PBE+D3(BJ) gives KI (potassium iodide) (space group P6₃/mmc) a lowest zone-center optical phonon frequency (negative if imaginary) of 51.84 cm⁻¹.

PET-MAD-S 1.6 (machine-learned potential) predicts that Si2CGe (space group P3m1) (at 2 GPa) has a cell volume per atom of 14.9 Å³ per atom.

r2SCAN+D3(BJ) gives a 2D sheet of GaTe (gallium monotelluride) (remark: without LO-TO splitting) an ω_max(Γ) of 294 cm⁻¹.

r2SCAN0 predicts that Cu₂InGaO₄ (space group P3̄m1) has a calculated E_g^dir of 3.838 eV.

GW (G0W0@PBE) predicts that RbAuSe (space group Cmcm) (+4.5% shear strain between [001] and [010]) has a calculated energy band gap of 2.94 eV.

SCAN predicts that MgHfO₃ (magnesium hafnate) (space group R3c) (remark: doubtful: it includes the strain energy of another functional's geometry) has an E_f of -3.55 eV per atom.

PBE+D3(BJ) predicts that ZrTe2 (space group P-3m1) has a lowest zone-center optical phonon frequency (negative if imaginary) of 100.9 cm⁻¹.

DFT (PBE) predicts that PbHg₆S₇ (space group R3m) has a lattice parameter along the a axis of 4.265 Å, a c-axis lattice parameter of 75.18 Å, a density ρ of 6.877 g/cm3 and a mean NN distance of 2.611 Å.

GFN1-xTB (tight binding) gives W₄S₅Se₃ (space group Pm) (+3% biaxial strain in the (001) plane) (remark: doubtful: it relaxed to a cell whose proportions differ from the given one's by over 8%) a harmonic mean of the directional hole effective masses of 0.599 m_0, an E(ε) − E(0) of 20.90 meV per atom and an average in-plane stress (tensile positive) of 6.014 GPa.

PBE0 gives PbBi2TiO6 (space group R3) (+2% biaxial strain in the (0001) plane, other dimensions held) a calculated energy band gap of 3.77 eV.

DFT (PBEsol) gives TaWCr2P4 (space group Amm2) a DOS near E_F (about ±0.2 eV) of 0.441 states/eV per atom.

Experiment gives unstrained TiC (Fm-3m) a volume of 10.13 Å³/atom (diffraction). DFT (PBEsol) gives rock-salt TiC (space group Fm-3m) (+2% uniaxial strain along [001]) a cell volume per atom of 10.1 Å³ per atom.

rigid-ion Morse (force field) gives Sc₂Sn₂O₇ (space group Fd3̄m) (at 12 GPa) a cell volume per atom of 11.4 Å³ per atom.

AM05 predicts that SrMg₂N₂ (space group P4mm) has a Voigt–Reuss–Hill shear modulus of 31.89 GPa, a Young's modulus (Voigt–Reuss–Hill average) of 83.87 GPa, a C11 of 175.9 GPa, a C12 of 14.81 GPa and a C13 of 39.55 GPa.

In experiments on HfSiO4 (I41/amd), the formation enthalpy is -2050 kJ/mol (powder, 298 K, drop solution calorimetry). MACE-MPA-0 (machine-learned potential) predicts that HfSiO₄ (hafnium(IV) silicate) (space group P4̄2₁m) has an E_f of -3.11 eV per atom.

PET-OMat-S (machine-learned potential) gives FeCo₂ (space group C2/m) a cell volume per atom of 11.2 Å³ per atom.

PET-OMAD-S (machine-learned potential) gives Hf₂TiC₃ (space group P3̄m1) a C44 of 184.7 GPa, a Voigt-Reuss-Hill Poisson ratio ν_VRH of 0.206, a polycrystalline longitudinal sound velocity of 6.532 km s⁻¹, a speed of sound (shear waves, polycrystal) of 3.973 km s⁻¹ and a θ_D^el of 579.3 K.

rev-vdW-DF2 gives InFeNP (space group Pmm2) (-1.5% biaxial strain in the (001) plane) a DOS near E_F (about ±0.2 eV) of 0.461 states/eV per atom.

DFT (r2SCAN) gives Sr2MgWO6 (space group Fm-3m) (at 2 GPa) a cell volume per atom of 12.3 Å³ per atom.

DFT (r2SCAN) gives Nb₂CAs MAX phase (-1.5% biaxial strain in the (0001) plane) a strain along the (0001) plane normal of 1.361 %.

DFT (PBEsol) predicts that ScInO₃ (space group R3c) (+1.5% biaxial strain in the (10-10) plane, other dimensions held) has a harmonic mean of the directional hole effective masses of 1.745 m_0, an E(ε) − E(0) of 5.780 meV per atom and an average in-plane stress (tensile positive) of 5.364 GPa.

r2SCAN0 gives Na₃LiS₄ (space group P3m1) (+2% biaxial strain in the (0001) plane) (remark: doubtful: the k-points may have missed a band edge, or a crossing of bands) a calculated energy band gap of 3.42 eV.

PBE+D3(BJ) gives Ga₄TeSe₃ (space group P3m1) (-1% biaxial strain in the (0001) plane) (remark: without LO-TO splitting) an ω_max(Γ) of 300 cm⁻¹.

DFT (PBE) predicts that cubic potassium chlorostannate (remark: doubtful) has a harmonic mean of the directional hole effective masses of 1.625 m_0.